Simulation summary

* HfBiFeCaO<sub>6</sub> (#146): r2SCAN (remark: not the ground state) calculated band gap 1.56 eV
* Tl<sub>2</sub>SCl<sub>4</sub>IBr (#107): AM05 calculated band gap 1.40 eV
* La2Sn2S3OCl2 (Pm), on the lattice of La2Pb2S3OCl2: HSE06 calculated band gap 1.96 eV
* AuLuSi (#186): HISS+SOC calculated band gap 0.00 eV
* TaLaBa<sub>2</sub>O<sub>6</sub> (#12), -1% biaxial strain in the (001) plane: LDA calculated band gap 3.51 eV
* B<sub>5</sub>P<sub>2</sub>AsBi<sub>2</sub> (#5): HSE06 calculated band gap 1.50 eV
* tantalum phosphide (#189): r2SCAN calculated band gap 0.00 eV; vs experiment: TaP (I41md): band gap 0 eV (metallic, no gap)
* full-Heusler AlFe<sub>2</sub>Ta, +2.4% biaxial strain in the (110) plane, other dimensions held: MS2 calculated band gap 0.87 eV
* CuCs<sub>3</sub>F<sub>6</sub> (#2): HISS calculated band gap 4.92 eV
* TaPbF<sub>6</sub> (#148): HSE06 calculated band gap 0.00 eV
* GaSc<sub>3</sub>O<sub>6</sub> (#36), at 12 GPa: PBEsol0 calculated band gap 6.60 eV
* Ta3W3Li4 (Amm2): HISS calculated band gap 0.00 eV
* AgLaO<sub>3</sub> (#167), on the lattice of LaCuO3: HSE06 calculated band gap 0.00 eV
* In<sub>2</sub>KCsO<sub>2</sub> (#8), +2.4% shear strain between [001] and [010]: r2SCAN calculated band gap 1.03 eV
* hafnium silicate (#141), at 20 GPa: PBE0 calculated band gap 8.51 eV; vs experiment: HfSiO4 (amorphous) at ambient pressure: band gap 6.0 eV
* monoclinic As2Se3 (P21/c), -2% uniaxial strain along [001]: DSH (remark: doubtful: the k-points may have missed a band edge, or a crossing of bands) calculated band gap 2.11 eV; vs experiment: unstrained As2Se3 (monoclinic, P21/c): optical gap 2.0 eV (single crystal, 10 K, direct-transition fit to absorption edge)